First-principles data

IrNi6AgAl8 in Cmmm was studied in PET-OMat-S (machine-learned potential) (remark: without LO-TO splitting), where its top zone-centre optical mode equals 365 cm^-1.
Cu7Cr in Fm-3m was studied in PBEsol (remark: without LO-TO splitting), where its top zone-centre optical mode equals 286 cm^-1.
UCs2O2Cl4 in C2/m was studied in r²SCAN (remark: without LO-TO splitting), where its top zone-centre optical mode equals 910 cm^-1. In the lab, it shows a highest zone-centre phonon of 922 cm⁻¹ (infrared spectroscopy).
Within MACE-MPA-0 (machine-learned potential), PtRu9 in P-6m2 (remark: without LO-TO splitting) is found to have a top zone-centre optical mode of 223 cm^-1.